| Formula | Symmetry | Case | Functional | Calculated band gap [eV] | measured |
|---|---|---|---|---|---|
| monoclinic Pb3Se2Te(010) | P21/m | 6.6 Å film | HSE06 | 0.90 | - |
| cubic cadmium monoxide | F-43m | - | HSE06 | 1.01 | CdO (Fm-3m): optical gap = 2.5 eV (direct) |
| monoclinic Sc4SeTe5 | Cm | - | rev-vdW-DF2 | 0.39 | - |
| trigonal AsGaInSb | P3m1 | - | GGA-PBE | 0.00 | - |
| trigonal Hg2SSe | P3m1 | - | PW91 | 0.00 | - |
| trigonal C2K2Pd(11-20) | P-3m1 | 5.2 Å film | HSE06@PBE | 1.81 | C2K2Pd (P-3m1): optical gap = 2.55 eV (at the absorption edge's inflection point, at an unstated temperature, by diffuse reflectance, on a powder) |
| vanadium monoboride | - | (110) film, about 8 Å thick, with Ta for the outermost V | WC | 0.00 | - |
| orthorhombic Ge3Si | Imm2 | - | HSE06@PBE | 0.64 | - |
| trigonal Al2As3In(11-20) | P3m1 | 8.2 Å film | GGA-PBE | 1.14 | - |
| LiGaS2 | Pna21 | (010) surface, 7.9 Å film | LDA | 2.78 | bulk LiGaS2 (orthorhombic Pna21): band gap = 4.15 eV (single crystal, optical absorption) |
| tetragonal MgO2Zn(110) | P4/mmm | 17.0 Å film | PBEsol+D3(BJ) | 1.58 | Mg0.5Zn0.5O (alloy): band gap = 4.5 eV (film) |
| hexagonal boron nitride | P-6m2 | sheet, 1 layer | HSE06 | 5.63 | BN (P-6m2): optical gap = 6.1 eV (film, 1 layer, 10 K, deep-UV reflectance and photoluminescence) |
| orthorhombic Hf2O8SiSn | Pmmm | - | GGA-PBE | 1.84 | - |
| trigonal Al5As6Ga(10-10) | P31m | 18.2 Å film | HSE06@PBE | 1.93 | - |
| Na3Bi | Fm-3m | (110) surface, 8.1 Å film | GGA-PBEsol | 0.00 | Na3Bi (6-layer polytype, P63/mmc): band gap = 0.07 eV (film, 4 layers, 4.5 K, scanning tunnelling spectroscopy) |
| rhombohedral BrPZn2 | R3m | sheet, 2 layers | revPBE+D3(BJ) | 0.19 | - |
| tetragonal Al4CuRh | I422 | - | LDA | 0.00 | - |
| tetragonal Ag2BrI | P4/nmm | - | PBEsol+D3(BJ) | 0.61 | - |
| CoAuSi2 | Pmn21 | (100) surface, 5.3 Å film | GGA-PBEsol | 0.00 | - |
| orthorhombic LiMg2NaO8V2 | Amm2 | - | rSCAN | 3.80 | - |
| rutile titanium(IV) oxide(001) | P42/mnm | 4.4 Å film | PW91 | 1.32 | bulk TiO2 (rutile, P42/mnm): band gap = 3.05 eV |
| monoclinic GeSe2Sn | P21/m | sheet, 1 layer | PBE0@PBE | 1.86 | - |
| AlVC2 | R3m | (11-20) surface, 8.1 Å film | GGA-PBEsol | 0.65 | - |
| monoclinic Mo2S3Te | Cm | - | LDA | 0.54 | - |